Benchmark for V2O(PO4) (C2/c)

Band gap: calculated: PBE0 1.93 eV | lab: 0.48 eV (thermal activation of resistivity)